First-principles data

HSE06+D3 gives AgNCO (Cmcm, #63) (remark: doubtful: it relaxed to a cell whose proportions differ from the given one's by over 8%) a calculated bandgap of 3.6 eV. As measured, it has an optical gap of 4.0 eV (optical).
r²SCAN+SOC predicts that BaSrSeSO8 (P3m1) (-1% biaxial strain in the (10-10) plane) has a calculated bandgap of 5.0 eV.
PBEsol+SOC gives MoSbF6 (R-3, #148) a highest spin magnetic moment among all atomic sites of 2.525 μB and a largest magnitude of the atomic orbital moment μ_L of 0.091 μB.
rSCAN gives ScInAl2N4 (P-4m2, #115) (+2.4% biaxial strain in the (100) plane) a calculated lowest direct bandgap of 2.112 eV.
PET-OMat-S (machine-learned potential) predicts that Ca2Ag (I4/mcm) has a G_VRH of 13.15 GPa, a VRH-averaged elastic modulus E of 34.23 GPa, a C11 of 45.24 GPa, a C12 of 20.69 GPa, a C13 of 19.34 GPa and a C33 of 49.69 GPa.
DFT-LDA predicts that GeSi3 (P-6m2) has a calculated lowest direct bandgap of 0.634 eV.
MACE-MPA-0 (machine-learned potential) predicts that lithium thioantimonate (Li3SbS4) (P-43m, #215) (+1% biaxial strain in the (001) plane) has a cell volume per atom of 23 Å³ per atom.
HSE06+D3(BJ) predicts that Pt3SSe5 (P3m1) (remark: doubtful: it relaxed to a cell whose proportions differ from the given one's by over 8%) has a cell volume per atom of 19 Å³ per atom.
r²SCAN+D3(BJ) predicts that Zn5S2Se2Te (I-4m2) has a calculated bandgap of 1.7 eV.
GGA-PBEsol predicts that SnGe4C (P3m1, #156) (remark: without LO-TO splitting) has an ω_max(Γ) of 615 1/cm.
r²SCAN predicts that YSc2In2N5 (R-3m, #166) (-2.25% biaxial strain in the (0001) plane, other dimensions held) has a strain energy of 21.07 meV/atom and an average in-plane normal stress (+ tensile, − compressive) of -12.10 GPa.
revTPSS gives hexagonal PtSn an electronic DOS in a window of about ±0.2 eV centered on the Fermi energy of 0.352 states/eV per atom and a mean Fermi speed of 10.11 10⁵ m/s.
WC predicts that PtPd3 (I4/mmm, #139) has an electronic DOS in a window of about ±0.2 eV centered on the Fermi energy of 2.057 states/eV per atom, a mean Fermi speed of 2.657 10⁵ m/s and a ΔE (vs. Pm-3m phase) of 5.23 meV/atom.
GGA-PBEsol gives Cs2Ag2Cd2Te3Se (C2) an effective mass of electrons of 0.14 mₑ.
TM predicts that Cs2PdH2 (I4/mmm, #139) has a calculated bandgap of 1.3 eV.
HSE predicts that Hf2Zr2CN3 (Pmm2, #25) has a calculated bandgap of 0.0 eV.